First-principles data

According to PBEsol, a (001) film of CaSi (about 8 Å thick, with Sr for the outermost Ca) has a work function of 2.8 eV. At the rev-vdW-DF2 level, neutral interstitial Te in Cr1 Te4 W1 in No. 187 (24-atom cell, from the pure elements) shows a ΔE_f of 1.5 eV. According to PBE, a (110) slab of zinc-blende GaP in No. 216 (15.6 Å film) has an ionisation energy of 5.3 eV. In experiments on it, the ionisation energy is 6.01 eV ((110) face). According to EAM (force field), a (110) slab of fcc Co (4.9 Å film) has a surface energy γ of 3.0 J m⁻². Experiment gives Co (Fm-3m) a mean surface energy of 1.95 J/m² (solid-vapour, near melting point).